[r²SCAN] ordered AgIn0.5Al0.5Se2 (I-4, No. 82): lattice thermal conductivity along a at 300 K by the Boltzmann equation in r2SCAN = 0.68 W/(m K), lattice thermal conductivity along b at 300 K by the Boltzmann equation in r2SCAN = 0.68 W/(m K), lattice thermal conductivity along c at 300 K by the Boltzmann equation in r2SCAN = 0.59 W/(m K), free path beyond which half of the heat is carried at 300 K by the Boltzmann equation in r2SCAN = 18.1 nm, mean lattice thermal conductivity with one isotope of each element at 300 K by the Boltzmann equation in r2SCAN = 0.65 W/(m K), share of the heat-carrying phonons' scattering that is by four-phonon collisions at 300 K by the Boltzmann equation in r2SCAN = 37.2 %
[Boltzmann equation in r2SCAN+rVV10] CsNdZnTe3 (Cmcm, No. 63): share of the lattice thermal conductivity that is tunnelling between modes in r2SCAN with dispersion forces at 300 K = 9.86 %, ratio of the best direction's lattice thermal conductivity to the worst's at 300 K by the Boltzmann equation in r2SCAN = 3.83, lattice thermal conductivity in its worst direction at 300 K by the Boltzmann equation in r2SCAN = 0.40 W/(m K), mean width of the phonons, as a share of their frequency, in r2SCAN with dispersion forces at 300 K = 2.9 %, mean lattice thermal conductivity at 300 K by the Boltzmann equation in r2SCAN = 0.93 W/(m K)
[r²SCAN] BaTa2V2O11 (R-3m): volume = 15.7 Å³/atom
[Boltzmann equation in PET-MAD, on a structure that the potential relaxed and DFT didn't] CaGaN (P4/nmm), temperature: 300: mean lattice thermal conductivity at 300 K by the Boltzmann equation in a learned potential = 3.71 W/(m K), lattice thermal conductivity in its best direction at 300 K by the Boltzmann equation in a learned potential = 4.28 W/(m K), lattice thermal conductivity in its worst direction at 300 K by the Boltzmann equation in a learned potential = 2.59 W/(m K), ratio of the best direction's lattice thermal conductivity to the worst's at 300 K by the Boltzmann equation in a learned potential = 1.65, mean lattice thermal conductivity with one isotope of each element at 300 K by the Boltzmann equation in a learned potential = 3.77 W/(m K), mean width of the phonons, as a share of their frequency, at 300 K by the Boltzmann equation in a learned potential = 2.17 %
[r2SCAN+rVV10] tetragonal As2O5, (201) slab: surface energy = 0.98 J/m2
[HSE] orthorhombic NaTaO3 (Pnma, No. 62), carriers: electrons: electron mass in HSE06, in the lightest direction = 0.40 mₑ, electron mass in HSE06, in the heaviest direction = 0.69 mₑ, assured density-of-states mass of the electrons in HSE06 = 0.65 mₑ, complexity factor of the electrons in HSE06 = 1.3, assured complexity factor of the electrons in HSE06 = 1.3, least vertical distance from the electrons' band to the next, near its edge, in HSE06 = 0.02 eV
[r²SCAN] Ta3NbC (C2/m, No. 12): bulk modulus = 218 GPa
[r2SCAN+U] ZnV3O8 (Iba2): bulk modulus = 121 GPa
[r2SCAN+rVV10] Ba4Mg (I4/mmm, No. 139): bulk modulus = 10 GPa
[r²SCAN] PbSn3O8 (Immm, No. 71): net magnetic moment = 0.00 μB/atom
[r2SCAN+rVV10] FeB-type YPt (Pnma): formation energy = -1.32 eV/atom; vs experiment: formation enthalpy -208 kJ/mol (powder, direct synthesis calorimetry at 1473 K)
[r²SCAN] FeTiTe (F-43m): density = 7.70 g/cm³, energy above competing phases = 150 meV/atom, cohesive energy = 4.28 eV/atom
[r²SCAN] β-Si3N4 (P6_3/m, No. 176): bulk modulus = 255 GPa; vs experiment: bulk modulus 225 GPa (β, ceramic, sintered with 2 wt% Al2O3 and 6 wt% Y2O3, over 99.5% dense)
[r²SCAN] V6Mo (R-3, No. 148), (70-71) slab: surface energy = 2.99 J/m2
[r²SCAN] Sc5Se5S2 (C2/m): bulk modulus = 80 GPa
[r²SCAN] RaZr2O5 (C2/m, No. 12): net magnetic moment = 0.00 μB/atom
[r2SCAN+rVV10] Na2HgPb (Cmcm, No. 63): formation energy = -0.22 eV/atom
[AMSET without the carriers' screening of phonons (r2SCAN's bands fitted to HSE06's, with spin-orbit coupling)] InAlSb2 (P-4m2): share of polar phonons in the pure crystal's scattering of holes at 600 K = 86 %, ratio of the best axis's peak power factor with holes at 600 K by AMSET to the worst axis's at that doping = 1.1, peak power factor with holes at 600 K by AMSET along the best axis = 32.7 μW/(cm K²), conductivity with 10¹⁹ holes per cm³ at 600 K by AMSET = 153 S/cm, mobility with 10¹⁹ holes per cm³ at 600 K by AMSET = 96 cm²/(V s)
[GGA-PBEsol] BaLa2PtO5 (P4/mbm, No. 127), temperature: 300: lattice thermal conductivity along c at 300 K by the Boltzmann equation in PBEsol = 2.45 W/(m K)
[r²SCAN] Sc6Te2S (P2_1/c, No. 14), (10-1) slab: surface energy = 1.03 J/m2
[r²SCAN] Nb10C7 (C2/m, No. 12), (151) slab: work function = 3.75 eV
[HSE] monoclinic GaAlO3 (C2/m): formation energy = -2.56 eV/atom
[r²SCAN] Cu4HfSe4 (P-43m, No. 215), temperature: 300: lattice thermal conductivity in its best direction at 300 K by the Boltzmann equation in r2SCAN = 2.40 W/(m K), mean lattice thermal conductivity with one isotope of each element at 300 K by the Boltzmann equation in r2SCAN = 2.40 W/(m K), share of the heat-carrying phonons' scattering that is by four-phonon collisions at 300 K by the Boltzmann equation in r2SCAN = 11.5 %, free path beyond which half of the heat is carried at 300 K by the Boltzmann equation in r2SCAN = 60.3 nm, lattice thermal conductivity along a at 300 K by the Boltzmann equation in r2SCAN = 2.40 W/(m K), lattice thermal conductivity along b at 300 K by the Boltzmann equation in r2SCAN = 2.40 W/(m K)
[GGA-PBEsol] Ti2Si (I4/mcm, No. 140), wavelength: 633, thickness: 10: yellowness b* = -1, chroma C* = 3, share of sunlight that a flat surface absorbs = 43 %, transmittance of daylight through a film 10 nm thick = 23 %, width of the hyperbolic range of photon energy = 0.00 eV, contrast of the reflectance between polarisations at 633 nm = 2 points
[r2SCAN+U] ZnCoF6 (R-3, No. 148): density = 4.40 g/cm³, energy above competing phases = -30 meV/atom
[r2SCAN, harmonic] rock-salt ScAs, at: L: lowest optical phonon at Γ (negative if imaginary) by r2SCAN = 234 cm⁻¹, highest phonon at Γ without the LO shift by r2SCAN = 234 cm⁻¹, lowest phonon among the waves that double the cell (negative if imaginary) by r2SCAN = 112 cm⁻¹, most imaginary phonon (negative, or 0 if there is none) by r2SCAN = 0 cm⁻¹, top of the phonon spectrum by r2SCAN = 294 cm⁻¹, mean phonon frequency by r2SCAN = 187 cm⁻¹
[r²SCAN] La2Mn2O3Se2 (I4/mmm, No. 139): shear modulus = 45 GPa, Young's modulus = 114 GPa
[r2SCAN+DMFT at 600 K with a fixed double counting] FeGaGe (Fddd, No. 70): resistivity's change with a tenth of the assumed scattering rate = 24 %, paramagnet's electronic thermal conductivity at 600 K by DMFT = 14.5 W/(m K)
[HSE] In2Te2S (Cc, No. 9): calculated least direct gap = 1.97 eV
[r²SCAN] Mn5As4 (Cmc2_1, No. 36): shear modulus = 36 GPa, Young's modulus = 93 GPa
[AMSET without the carriers' screening of phonons (r2SCAN's bands fitted to HSE06's, with spin-orbit coupling)] wurtzite-derived Mg2SbN3: mobility of holes at 600 K by AMSET = 7 cm²/(V s), peak power factor with holes at 600 K by AMSET = 3.8 μW/(cm K²), Seebeck coefficient with 10¹⁹ holes per cm³ at 600 K by AMSET = 425 μV/K, peak figure of merit with holes at 600 K for an assumed lattice = 0.20, mobility of holes at 600 K by AMSET along the second-best axis = 2 cm²/(V s), rate at which polar phonons scatter holes in the pure crystal at 600 K = 136.8 per ps
[AMSET without the carriers' screening of phonons (r2SCAN's bands fitted to HSE06's, with spin-orbit coupling)] SrAlSiN3 (Cc, No. 9), temperature: 600, bands: hse06, carriers: holes, doping: 19: Seebeck coefficient with 10¹⁹ holes per cm³ at 600 K by AMSET = 373 μV/K, peak power factor with holes at 600 K by AMSET = 3.0 μW/(cm K²), peak power factor with holes at 600 K by AMSET along the best axis = 5.9 μW/(cm K²), ratio of the best axis's peak power factor with holes at 600 K by AMSET to the worst axis's at that doping = 3.8, peak figure of merit with holes at 600 K for an assumed lattice = 0.16